DFT results

Hg₂SnSiAs₄ [I-4, tetragonal] by r2SCAN+rVV10 -> density ρ 6.80 g cm⁻³, energy above the convex hull of competing phases 31 meV per atom, cohesive energy 2.79 eV/atom, D(E_F) 0.00 per eV per atom
PaPt₃ [P6₃/mmc, hexagonal] by r2SCAN -> density ρ 18.84 g cm⁻³, energy above the convex hull of competing phases -77 meV per atom, cohesive energy 6.95 eV/atom, D(E_F) 0.43 per eV per atom
AgCSO₃F₃ [R-3, rhombohedral] by HSE06 -> calculated minimum direct energy gap 5.45 eV, calculated E_g^SOC 4.70 eV
PdV₂O₆ [C2/c, monoclinic] by r2SCAN -> modulus of rigidity (G) 19 GPa, Young's modulus E 51 GPa
Ca₃AlSb₃ [Pnma, orthorhombic] by r2SCAN -> heat of formation -1.02 eV/atom
Mg₂ZnAs₂ [P3m1, trigonal] by a search for surface states (r2SCAN) (remark: a learned potential puts a cut that couldn't be used 0.22 J/m² lower) -> calculated extent of unoccupied surface states into the band gap 0.12 eV, calculated in-gap extent of occupied surface states above the bulk VBM 0.00 eV, calculated combined extension of occupied and unoccupied surface states into the gap 0.12 eV
YNiAl₅ [P4/mmm, tetragonal] by r2SCAN -> magnetic moment 0.00 Bohr magnetons per atom
MnPdGe [Pnma, orthorhombic] by r2SCAN (remark: the magnetic order is undecided) -> magnetic moment 0.00 Bohr magnetons per atom [experiment: MnPdGe (P-62m): saturation moment per atom = 1.167 μB (powder, 6 K, saturation magnetization)]
Y₇ScO₁₂ [C2/c, monoclinic] by r2SCAN+rVV10 -> heat of formation -3.91 eV/atom
SrCaAg [C2/m] by r2SCAN -> average volume per atom 35.5 Å³ per atom
Cu₂MoO₄(SeO₃) [P2₁/c, monoclinic] by r2SCAN+U+rVV10 -> magnetic moment 0.00 Bohr magnetons per atom
Sn₅O₆ [P2₁/c, monoclinic] by r2SCAN+rVV10 -> density ρ 6.05 g cm⁻³, energy above the convex hull of competing phases 38 meV per atom, cohesive energy 4.69 eV/atom
Be2Si2As3P [C2], elements: metals by r2SCAN -> formation energy E_f of the most favorable swap defect between two different elements 1.00 eV
MgCd₄Te₅ [I-4, tetragonal] by r2SCAN -> magnetic moment 0.00 Bohr magnetons per atom
Ir2In3 [P-3m1], (11-20) surface by the study of adsorption in the RPA (on RPBE's orbitals and structures) -> RPA energy of atop CO relative to its most stable non-atop site -0.49 eV
AgV2O6 [P-1], (111) surface by r2SCAN -> workfunction 7.08 eV
Pd5AgSn3 [P63/mcm] by r2SCAN -> magnetic moment 0.00 Bohr magnetons per atom
(021) NaZr₃N₄ surface [Cmmm, orthorhombic] by r2SCAN -> r²SCAN adsorption energy E_ads of molecularly adsorbed NH₃ -0.77 eV
Pb₄MnSn₁₁Te₁₆ [Cm, monoclinic] by r2SCAN+rVV10 -> bulk modulus B_0 36 GPa
Ag3AsSe4 [I-42m], (101) surface by r2SCAN -> surface formation energy 0.20 J/m²
CaGeSe₂ [P4/mmm, tetragonal] by r2SCAN+rVV10 -> density ρ 4.68 g cm⁻³, cohesive energy 4.14 eV/atom
KSn₃As₃ [Pnma, orthorhombic] by r2SCAN+rVV10 -> magnetic moment 0.00 Bohr magnetons per atom
Ta₃GaSi [Cmmm, orthorhombic] by r2SCAN (remark: 50% if the elements aren't told apart) -> surface area fraction of the dominant form on the equilibrium crystal shape 28.5 %
As2O3 [P21], interstitial H by r2SCAN+rVV10, against HSE06's band edges -> depth ΔE of the deepest defect level from the closer of E_c and E_v 1.92 eV, position of the defect's donor level below E_CBM 1.92 eV, acceptor charge transition level referenced to the VBM 2.48 eV, formation energy of interstitial H⁺ with the Fermi level at the valence band maximum -0.67 eV
PrAgAsP [Pnma, orthorhombic] by r2SCAN+rVV10 -> bulk modulus B_0 89 GPa
(0001) MgMn₆Sn₆ surface [P6/mmm, hexagonal] by r2SCAN -> r²SCAN adsorption energy E_ads of molecularly adsorbed H₂O -1.12 eV
AlN, point defect Cd_Al by r2SCAN, against HSE06's band edges -> acceptor charge transition level referenced to the VBM 1.33 eV, depth ΔE of the deepest defect level from the closer of E_c and E_v 1.33 eV
(12-30) Ta₃Te₄ surface [P6₃/m, hexagonal] by r2SCAN+rVV10 -> surface formation energy 0.77 J/m²
Au₂Ga₂Sb [P-3m1, trigonal] by r2SCAN -> magnetic moment 0.00 Bohr magnetons per atom
Cs₂₄Cr₇VO₂₈ [P1, triclinic] by HSE06 (remark: the magnetic order is undecided) -> maximum local magnetic moment 2.10 μ_B, magnetisation μ_0M 0.02 T, FM stabilisation energy against the most favourable competing order -28 meV per magnetic atom
PbMg₂₃Zn₈S₃₂ [P-42m, tetragonal] by r2SCANh -> heat of formation -1.45 eV/atom
Ba2As2O7 [P-1] by HSE06 -> calculated band gap E_g 5.59 eV